Computed values

Calculations on Zr2YTe3 [Pmm2, orthorhombic] with r2SCAN+rVV10 (remark: the magnetic order is undecided) yield a net moment of 0.0 μB per atom.

Calculations on As2Se3 [P21/m, monoclinic] with r2SCAN+D4 yield a volume of 25 Å³ per atom. Measurements on As2Se3 (P21/c) find a volume of 25.62 Å³/atom (diffraction).

Calculations on Ni2·H2O [Pc, monoclinic] with r2SCAN+rVV10 yield a density of 5.44 g/cm³, an energy above competing phases of 75 meV/atom, a cohesive energy of 4.03 eV/atom and a states at Fermi level of 0.43 per eV per atom.

With DFT (r2SCAN), we obtain for InZnTh2 [Fm-3m, cubic] a net moment of 0.0 μB per atom.